| crystal | symmetry | system | theory | remark | result | measured |
|---|---|---|---|---|---|---|
| Mo5B6 | Cmmm | (001) in-plane biaxial strain of +1.5% | GGA-PBEsol | - | cell length a 3.113 Å; b lattice parameter 22.62 Å; unit-cell parameter c 3.098 Å; mass per unit volume 8.292 g/cm³; mean nearest-neighbour distance 2.056 Å; shortest bond length from Mo to its first coordination sphere 2.285 Å | - |
| Ta2WMoS8 | Cm | - | r2SCAN+D3(BJ) | - | cell length a 25.07 Å; b lattice parameter 3.252 Å; unit-cell parameter c 5.643 Å; mass per unit volume 6.652 g/cm³; mean nearest-neighbour distance 2.420 Å; lattice parameter β (conventional cell) 102.9 deg | - |
| MgCu2S2Se | P3m1 | at 2 GPa | GGA-PBE | - | cell length a 3.822 Å; unit-cell parameter c 9.475 Å; mass per unit volume 4.080 g/cm³; mean nearest-neighbour distance 2.297 Å; average nearest-neighbor distance at the 4-coordinate Cu site 2.314 Å | - |
| GaAlNP | Pmm2 | +0.75% uniaxial strain along [100] | GGA-PBEsol | - | cell length a 3.515 Å; b lattice parameter 3.530 Å; unit-cell parameter c 4.873 Å; mass per unit volume 3.892 g/cm³; mean nearest-neighbour distance 2.067 Å; shortest bond length from Al to its first coordination sphere 1.966 Å | - |
| cubic perovskite CsHgF3 | - | - | GGA-PBE | - | cell length a 4.673 Å; mass per unit volume 6.356 g/cm³; mean nearest-neighbour distance 2.530 Å | a = 4.57 Å (diffraction) |
| GeSi7 | R3m | (0001) in-plane biaxial strain of -4.5% | LDA | - | cell length a 3.672 Å; unit-cell parameter c 38.52 Å; mass per unit volume 2.981 g/cm³; mean nearest-neighbour distance 2.291 Å; shortest bond length from Ge to its first coordination sphere 2.307 Å; longest Ge–neighbour distance in the first coordination sphere 2.368 Å | - |
| AuIn2Sb2 | P-1 | +0.75% biaxial strain in the (001) plane | GGA-PBEsol | - | cell length a 6.550 Å; b lattice parameter 6.604 Å; unit-cell parameter c 6.601 Å; mass per unit volume 8.972 g/cm³; mean nearest-neighbour distance 2.860 Å; shortest bond length from In to its first coordination sphere 2.862 Å | - |
| Mn2AlGa2 | Cmmm | - | GGA-PBE | doubtful | cell length a 3.832 Å; b lattice parameter 13.70 Å | - |
| Cs3AuTe | P6_3/mmc | - | GGA-PBEsol | - | cell length a 8.475 Å; unit-cell parameter c 9.737 Å; mass per unit volume 3.966 g/cm³; mean nearest-neighbour distance 3.668 Å; shortest bond length from Cs to its first coordination sphere 3.525 Å; longest Cs–neighbour distance in the first coordination sphere 3.525 Å | - |
| Ti5Al2C3 MAX phase | - | - | GGA-PBE | - | cell length a 3.075 Å; unit-cell parameter c 48.57 Å; mass per unit volume 4.125 g/cm³; mean nearest-neighbour distance 2.262 Å; shortest bond length from C to its first coordination sphere 2.075 Å; longest C–neighbour distance in the first coordination sphere 2.197 Å | a = 3.064, c = 48.23 Å (powder, X-ray diffraction) |
| Sb2Se2Te | R-3m | - | PBE+D3(BJ) | - | cell length a 4.109 Å; unit-cell parameter c 28.59 Å; mass per unit volume 6.305 g/cm³; mean nearest-neighbour distance 2.880 Å; shortest bond length from Se to its first coordination sphere 2.817 Å; longest Se–neighbour distance in the first coordination sphere 2.817 Å | a = 4.115 Å (tetradymite type) |
| Cu2NiF5 | C2/c | - | PBE+U | - | cell length a 10.64 Å; b lattice parameter 5.250 Å; unit-cell parameter c 7.326 Å; lattice parameter β (conventional cell) 109.2 deg | - |
| Bi2Te2Se | R-3m | -3% biaxial strain in the (0001) plane | PBE+D3(BJ) | - | cell length a 4.169 Å; unit-cell parameter c 30.74 Å; mass per unit volume 8.097 g/cm³; mean nearest-neighbour distance 3.034 Å; shortest bond length from Te to its first coordination sphere 3.027 Å; longest Te–neighbour distance in the first coordination sphere 3.027 Å | unstrained Bi2Te2Se (kawazulite, R-3m): density 8.08 g/cm³ (calculated from X-ray cell); unstrained Bi2Te2Se (tetradymite type, R-3m): a = 4.298 Å |
| Mg2Cd2S3Se | Cmmm | - | GGA-PBE | - | cell length a 7.700 Å; b lattice parameter 10.91 Å; unit-cell parameter c 3.848 Å; mass per unit volume 4.609 g/cm³; mean nearest-neighbour distance 2.705 Å; shortest bond length from Cd to its first coordination sphere 2.699 Å | - |
| MgGeSn4O6 | P4mm | pressure: 6 GPa | rev-vdW-DF2 | - | cell length a 3.797 Å; unit-cell parameter c 12.27 Å; mass per unit volume 6.269 g/cm³; mean nearest-neighbour distance 2.125 Å; shortest bond length from O to its first coordination sphere 1.960 Å; longest O–neighbour distance in the first coordination sphere 2.238 Å | - |
| NbPtSe4 | P2/m | pressure: 2 GPa | PBE+D3(BJ) | - | cell length a 5.502 Å; b lattice parameter 3.599 Å; unit-cell parameter c 6.194 Å; mass per unit volume 8.177 g/cm³; mean nearest-neighbour distance 2.546 Å; shortest bond length from Nb to its first coordination sphere 2.555 Å | - |
| Ni3Sn4 | C2/m | (100) in-plane biaxial strain of -1% | GGA-PBEsol | - | cell length a 12.21 Å; b lattice parameter 3.993 Å; unit-cell parameter c 5.137 Å; mass per unit volume 8.930 g/cm³; mean nearest-neighbour distance 2.558 Å; shortest bond length from Ni to its first coordination sphere 2.513 Å | Ni3Sn4 (C2/m): a = 12.214, b = 4.06, c = 5.219 Å (diffraction, on the paper's own axes); unstrained Ni3Sn4 (C2/m): density 8.65 g/cm³ (298 K) |
| LaCuOSe | P4/nmm | - | GGA-PBEsol | - | cell length a 4.017 Å; unit-cell parameter c 8.643 Å; mass per unit volume 7.084 g/cm³; mean nearest-neighbour distance 2.420 Å; shortest bond length from Cu to its first coordination sphere 2.483 Å; longest Cu–neighbour distance in the first coordination sphere 2.483 Å | a = 4.067, c = 8.797 Å (diffraction) |
| Ag6AlSb | Pmm2 | +2% uniaxial strain along [010] | GGA-PBE | - | cell length a 4.747 Å; b lattice parameter 6.161 Å; unit-cell parameter c 5.090 Å; mass per unit volume 8.878 g/cm³; mean nearest-neighbour distance 2.890 Å; shortest bond length from Al to its first coordination sphere 2.874 Å | - |
| CdZnMn4O8 | F222 | (001) in-plane biaxial strain of -1.5% | GGA-PBEsol | - | cell length a 7.894 Å; b lattice parameter 8.046 Å; unit-cell parameter c 9.808 Å; mass per unit volume 5.604 g/cm³; mean nearest-neighbour distance 1.915 Å; shortest bond length from O to its first coordination sphere 1.889 Å | - |
| Sr2TiNbO6 | P4/mmm | - | GGA-PBEsol | - | cell length a 3.963 Å; unit-cell parameter c 7.916 Å; mass per unit volume 5.502 g/cm³; mean nearest-neighbour distance 2.124 Å; shortest bond length from O to its first coordination sphere 1.966 Å; longest O–neighbour distance in the first coordination sphere 1.992 Å | - |
| ZrNb3Si2Ge2 | Pmm2 | (001) in-plane biaxial strain of -1.6% | GGA-PBEsol | - | cell length a 3.547 Å; b lattice parameter 7.562 Å; unit-cell parameter c 4.869 Å; mass per unit volume 7.264 g/cm³; mean nearest-neighbour distance 2.602 Å; shortest bond length from Nb to its first coordination sphere 2.585 Å | - |
| MnFe2Pt4Ni5 | P4mm | uniaxial [001] strain of -1.5% | GGA-PBEsol | - | cell length a 3.775 Å; unit-cell parameter c 10.44 Å; mass per unit volume 13.84 g/cm³; mean nearest-neighbour distance 2.527 Å; shortest bond length from Pt to its first coordination sphere 2.605 Å; longest Pt–neighbour distance in the first coordination sphere 2.669 Å | - |
| Mo2SeTe3 | - | 2D sheet, uniaxial strain εxx = +1%, x ∥ shortest lattice vector | GGA-PBE | - | cell length a 3.522 Å; b lattice parameter 6.020 Å; mean nearest-neighbour distance 2.638 Å; thickness between the outermost atoms 3.678 Å; shortest bond length from Te to its first coordination sphere 2.720 Å; longest Te–neighbour distance in the first coordination sphere 2.735 Å | - |